ScPb$_{2}$SbO$_{6}$ in Imm2, under biaxial strain of -2.4% in the (100) plane by PBE → harmonic mean of the directional hole effective masses 0.617 m₀, strain energy per atom 11.74 meV atom⁻¹, average in-plane stress (tensile positive) -5.755 GPa
rutile HfO$_{2}$ in P4$_{2}$/mnm by PBE (remark: without LO-TO splitting) → highest Γ-point phonon frequency 778 cm⁻¹ [measured: HfO2 (P21/c): highest zone-centre phonon 773 cm⁻¹ (Raman scattering)]
ordered AsTa$_{0.5}$Nb$_{0.5}$O$_{4}$ in Pm by SevenNet-0 (machine-learned potential) → lowest zone-center optical phonon frequency (negative if imaginary) -162.1 cm⁻¹
Co$_{10}$NiCu in P3m1, under biaxial strain of +1.6% in the (0001) plane by PBE (remark: doubtful) → D(E) averaged from about 0.4 eV below to about 0.4 eV above E$_{F}$ 0.957 states/eV per atom, DOS spin polarization near E$_{F}$ -62.66 %, strain energy per atom 6.753 meV atom⁻¹
In5P4Sb in R3m by GFN1-xTB (tight binding) → cell volume per atom 27.9 Å^3/atom
Ga$_{2}$AlPAs$_{2}$ in I$\bar{4}$m2, under biaxial strain of -1.2% in the (100) plane by PBEsol → cell volume per atom 21.5 Å^3/atom
Ga2AsBi in P-4m2, -2.25% biaxial strain in the (110) plane by PBE → strain energy per atom 6.663 meV atom⁻¹, average in-plane stress (tensile positive) -1.700 GPa
CdZnS2 in P3m1 by PBE+D3(BJ) → calculated band-gap energy 1.33 eV
TiVO$_{4}$ in Pmn2$_{1}$ by PBE → magnetization M 0.17 Bohr magnetons per atom
CdMg2Bi2 in P-3m1 by PBEsol → cell volume per atom 28.2 Å^3/atom
BaGa$_{2}$HfO$_{6}$ in I$\bar{4}$2m by PBE0@PBE → calculated band-gap energy 5.07 eV
Ga$_{2}$AlAsSb$_{2}$ in Imm2, under biaxial strain of -3% in the (001) plane by PBE0@PBE → calculated min. direct gap 1.597 eV